{"compound": "AlGa10SbP12", "space_group": "P1, no. 1", "method": "PET-OMAD-S (machine-learned potential)", "volume per atom [Å³/atom]": 20.7}
{"compound": "ordered Cs0.5Li0.5Cl", "space_group": "P4/nmm, no. 129", "method": "GGA-PBE", "volume per atom [Å³/atom]": 29.3}
{"compound": "Au4NiFe3", "space_group": "P2/m, no. 10", "method": "LDA", "volume per atom [Å³/atom]": 13.8}
{"compound": "WMo3N4", "space_group": "P-6m2", "method": "MACE-MPA-0 (machine-learned potential)", "volume per atom [Å³/atom]": 9.9}
{"compound": "rock salt CrN", "space_group": "Fm-3m, no. 225", "experiment": "volume = 8.92 Å³/atom (diffraction)", "method": "GGA-PBEsol", "remark": "not the ground state", "volume per atom [Å³/atom]": 8.3}
{"compound": "PbK2P3", "space_group": "R-3m, no. 166", "method": "GGA-PBE", "volume per atom [Å³/atom]": 24.5}
{"compound": "Ti2SnSr3O9", "space_group": "Cmmm, no. 65", "method": "GGA-PBEsol", "volume per atom [Å³/atom]": 12.4}
{"compound": "Al3GaZn2O8", "space_group": "R-3m, no. 166", "method": "SevenNet-0 (machine-learned potential)", "volume per atom [Å³/atom]": 10.0}
{"compound": "RuNiSi2", "space_group": "P21", "method": "PET-OMat-S+D3(BJ) (machine-learned potential)", "volume per atom [Å³/atom]": 11.9}
{"compound": "zinc-blende InSb", "space_group": "F-43m", "experiment": "volume = 34.12 Å³/atom (diffraction)", "method": "LDA", "volume per atom [Å³/atom]": 33.8}
{"compound": "TiZrPb2O6", "space_group": "P4mm, no. 99", "method": "LDA+U", "volume per atom [Å³/atom]": 13.1}
{"compound": "CrNaSSe", "space_group": "R3m, no. 160", "method": "CHGNet 0.3.0 (machine-learned potential)", "volume per atom [Å³/atom]": 19.7}